{"compound": "monoclinic Cu2 K2 S4 Th1", "space_group": "C2/m", "measured": "band gap = 2.17 eV (optical measurement)", "method": "r2SCANh", "calculated electronic band gap [eV]": 2.04}
{"compound": "hexagonal Al1 Nb1 Ta1", "space_group": "P63/mmc", "method": "DFT-HSE06", "remark": "doubtful: it includes the strain energy of another functional's geometry", "formation energy from the elements [eV atom⁻¹]": -0.26}
{"compound": "trigonal Hf3 Pt1 S8", "space_group": "P-3m1", "method": "vdW-DF2", "formation energy from the elements [eV atom⁻¹]": -1.45}
{"compound": "tetragonal As1 Cu5 Mn1", "space_group": "P4/mmm", "system": "at 20 GPa", "method": "DFT-r2SCAN", "relative volume variation [%]": -11.76}